Calculated properties

compound & symmetry & case & observed & method & remark & result \\
\hline
B$_2$FeTi & P2$_1$/c & - & - & PET-OMat-S (machine-learned potential) & without LO-TO splitting & highest optical phonon frequency at Γ 947 1/cm \\
Cs$_2$Li$_2$Se$_4$Zr & C222 & - & - & GGA-PBEsol & - & formation energy per atom -1.32 eV per atom \\
C$_4$H$_{12}$Ag$_2$N$_4$O$_8$Pt & P2$_1$/c & pressure: 1 GPa & - & HSE06+D3 & - & largest H–ligand distance in the first coordination shell 1.019 Å; relative volume variation -5.372 % \\
Al$_3$La$_2$Pd$_4$Si & P$\bar{4}$m2 & biaxial ε$_∥$ = +2.4%, (100) plane & - & r2SCAN+SOC & - & DOS within ~0.2 eV of E$_F$ 0.592 states/eV per atom; strain-induced change in total energy 11.20 meV per atom; average in-plane stress (tensile positive) 3.886 GPa \\
O$_6$Pd$_2$Ti & P$\bar{3}$1m & - & - & vdW-DF & - & bulk modulus K 182 GPa \\
Cd2PtO4 & Cmmm & on the lattice of Ca2PtO4 & - & GGA-PBEsol & - & bulk modulus K 110 GPa \\
Ca$_2$CuO$_4$Sr & Cmmm & - & - & SevenNet-l3i5 (machine-learned potential) & - & formation energy per atom -1.98 eV per atom \\
HgMgZr & P4/nmm & in the unit cell of MgZrZn & - & PET-MAD-S 1.6 (machine-learned potential) & doubtful: it relaxed to a cell whose proportions differ from the given one's by over 8% & elastic constant C$_{44}$ 73.67 GPa; Poisson's ratio (Hill) 0.377; longitudinal wave speed c$_L$ in a polycrystal 3.872 km s⁻¹; shear sound speed (polycrystalline) 1.722 km s⁻¹; θ$_D$ from elastic constants 214.3 K \\
HfO$_2$Se$_2$Zr & Pmm2 & pressure: 10 GPa & - & PET-MAD-S 1.6+D3(BJ) (machine-learned potential) & - & volume 18.1 Å³ per atom \\
N$_3$NbTi$_2$ & Immm & -3% (010) biaxial strain, out-of-plane dimension fixed & - & PET-MAD-S 1.6 (machine-learned potential) & - & strain-induced change in total energy 42.53 meV per atom; average in-plane stress (tensile positive) -24.94 GPa \\
MoPt$_3$ & P6$_3$/mmc & - & - & MACE-MPA-0 (machine-learned potential) & - & θ$_D$ from elastic constants 325.4 K \\
CsSe$_2$Ti & C2/c & - & - & PBEsol+SOC & - & maximum local spin moment 0.820 Bohr magnetons; largest single-atom μ$_{orb}$ (magnitude) 0.008 Bohr magnetons \\
Li2RaPbSe4 & I-42m & - & - & PET-MAD-S 1.6 (machine-learned potential) & - & formation energy per atom -1.19 eV per atom \\
CoGa$_5$Y & P4/mmm & - & - & GGA-PBEsol & - & volume 16.6 Å³ per atom \\
ordered Ge$_{0.75}$Si$_{0.25}$ & Pmma & - & - & GGA-PBEsol & - & calculated min. direct gap 0.519 eV \\
Bi$_2$CdHf$_6$ & P$\bar{6}$2m & - & - & GGA-PBEsol & - & formation energy per atom -0.09 eV per atom \\
NiTi & P-3 & -2% biaxial strain in the (0001) plane & unstrained NiTi (austenite, Pm-3m): band gap 0 eV (metallic, no gap) & HSE & - & calculated electronic band gap 0.00 eV \\
CaWO4 & I41/a & - & volume 13.03 Å³/atom (diffraction) & WC & - & volume 12.8 Å³ per atom \\
ThSi2-type plutonium disilicide & - & - & - & HISS & not the ground state & calculated electronic band gap 0.00 eV \\
Au$_2$MnRh$_5$ & I4/mmm & - & - & GGA-PBEsol & not the ground state & net magnetization 0.29 μ_B/atom \\
LiAlO$_2$ (lithium aluminium oxide) & P6$_3$/mmc & pressure: 4 GPa & LiAlO2 (P41212) at ambient pressure: volume 10.52 Å³/atom (diffraction) & GGA-PBEsol & - & volume 9.5 Å³ per atom \\
P$_{14}$SnZn & Pnma & ε_[010] = +3%, uniaxial & unstrained P14SnZn (Pnma): band gap 1.6 eV & HSE & - & calculated min. direct gap 1.769 eV; strain-induced change in total energy 10.01 meV per atom; uniaxial normal stress (compression negative) 4.877 GPa \\
AlSe & - & sheet, -1% biaxial strain in its plane & - & GGA-PBEsol & - & strain-induced change in total energy 2.077 meV per atom; average in-plane stress (tensile positive) -0.981 N/m \\
RuCoCuAl & P4mm & +3% shear strain between [001] and [110] & - & LDA & - & DOS within ~0.2 eV of E$_F$ 1.242 states/eV per atom; average band velocity magnitude at E$_F$ 2.495 10⁵ m/s; degree of spin polarisation around E$_F$ -35.62 %; maximum local spin moment 1.006 Bohr magnetons \\